Computed values

- FrF3 [P2_12_12_1, No. 19]: DFT-r2SCAN mean Bader charge (Fr) 0.97 e, mean Bader charge (F) -0.32 e
- NaNpO2(AsO4) [P-1, No. 2]: r2SCAN+U energy above hull 0.0 meV/atom, density 5.05 g/cm³
- Ba3Ag2Al9 [Immm]: DFT-r2SCAN nearest neighbours (Ag–Al) 2.72 Å, nearest neighbours (Al–Al) 2.76 Å, nearest neighbours (Ba–Al) 3.36 Å
- Ru2NbAl [P4/mmm, No. 123]: DFT-r2SCAN mean Bader basin volume (Ru) 20.0 Å³, mean Bader basin volume (Nb) 12.2 Å³, mean Bader basin volume (Al) 6.0 Å³
- K2VCl6 [Pnnm, No. 58]: r2SCAN+U+rVV10 energy of formation -1.75 eV per atom
- Pb2ZrTiO6 [Cc, No. 9]: r2SCAN shifted to the HSE06 gap refractive index at long wavelengths 2.36, electronic permittivity 5.57, refractive index at 589 nm 2.45, birefringence at long wavelengths 0.085, birefringence at 589 nm 0.101, Abbe number 21 [expt.: PbZr0.5Ti0.5O3 (alloy, P4mm): refractive index 2.54 (film, ellipsometry at 633 nm); PbZr0.5Ti0.5O3 (perovskite, P4mm): electronic permittivity 5.64 (film, spectroscopic ellipsometry)]
- Zr2NiZn [P4/mmm, No. 123]: DFT-r2SCAN states at the Fermi level per eV per atom of its element (Zr 4d) 0.78, states at the Fermi level per eV per atom of its element (Ni 3d) 0.54, states at the Fermi level per eV per atom of its element (Zn 3d) 0.008
- Rh5ZnGa4 [P4/mmm, No. 123]: DFT-r2SCAN mean Bader charge (Rh) -0.64 e, mean Bader charge (Zn) 0.48 e, mean Bader charge (Ga) 0.69 e
- Ni14IrZn [Amm2]: DFT-r2SCAN site moments (Ir) 0.48 μB, site moments (Zn) -0.03 μB
- ScTaNi4Al2 [P4/mmm]: DFT-r2SCAN colour CIELAB (L*) 72, colour CIELAB (a*) -4, colour CIELAB (b*) -1, colour CIELAB (C*) 4
- TaVGaC [P-3m1, No. 164]: DFT-r2SCAN states at Fermi level with spin-orbit coupling 0.49 per eV per atom
- CaPt2 [P63/mmc]: DFT-r2SCAN mean Bader charge (Ca) 1.42 e, mean Bader charge (Pt) -0.71 e
- Hf7ZrO16 [I-4m2]: DFT-r2SCAN mean electron mass 1.40 electron masses
- YMgSn2 [I-42m, No. 121]: DFT-r2SCAN bulk modulus 63 GPa
- Ni2Ru2Rh7 [P-1, No. 2]: DFT-r2SCAN plasma frequency 4.33 eV, rms Fermi velocity 2.88 ×10⁵ m/s, resistivity times mean free path 8.40 ×10⁻¹⁶ Ω m², lowest plasma frequency 4.00 eV, highest plasma frequency 4.64 eV, resistivity times mean free path along best axis 7.35 ×10⁻¹⁶ Ω m²
- Na3Li3Fe2F12 fluoride garnet: r2SCAN+U electron density of states mass 46 m_e, effective density of conduction states at 300 K 7.9e+21 per cm³, distance to the next conduction band of its spin 0.00 eV, hole mass 35 m_e, hole density of states mass 27 m_e, effective density of valence states at 300 K 3.5e+21 per cm³